{"compound": "tetragonal KAgC2 (potassium silver carbide)", "space_group": "P4/mmm", "method": "hybrid DFT (HSE06)", "remark": "without LO-TO splitting", "ω_max(Γ) [1/cm]": 2052, "observed": "highest zone-centre phonon = 1963 cm⁻¹ (Raman)"}
{"compound": "monoclinic aluminum antimonate (AlSbO4)", "space_group": "P2_1", "method": "MACE-MPA-0 (machine-learned potential)", "remark": "without LO-TO splitting", "ω_max(Γ) [1/cm]": 972}
{"compound": "rhombohedral Au2Pd2SnSb (gold palladium tin antimonide)", "space_group": "R3m", "method": "DFT (PBEsol)", "remark": "without LO-TO splitting", "ω_max(Γ) [1/cm]": 169}
{"compound": "tetragonal ordered LiBa0.5Sr0.5Sb", "space_group": "P-4m2", "method": "SevenNet-l3i5 (machine-learned potential)", "remark": "without LO-TO splitting", "ω_max(Γ) [1/cm]": 268}
{"compound": "orthorhombic Ca-Au-Ga compound Ca2Au3Ga", "space_group": "Pmm2", "system": "at the lattice parameters of Ba2Au3Ga", "method": "PET-OMat-S (machine-learned potential)", "remark": "without LO-TO splitting", "ω_max(Γ) [1/cm]": 143}
{"compound": "orthorhombic Ti-Pt-Zn compound Ti4PtZn", "space_group": "Cmmm", "system": "at the lattice parameters of Hf4PtZn", "method": "PET-OMAD-S (machine-learned potential)", "remark": "without LO-TO splitting", "ω_max(Γ) [1/cm]": 228}
{"compound": "Li5NbO5", "space_group": "C2/m", "method": "DFT (r2SCAN)", "remark": "without LO-TO splitting", "ω_max(Γ) [1/cm]": 737}
{"compound": "tetragonal ordered Sn0.5Si0.5P", "space_group": "I-42d", "method": "DFT (r2SCAN)", "remark": "without LO-TO splitting", "ω_max(Γ) [1/cm]": 482}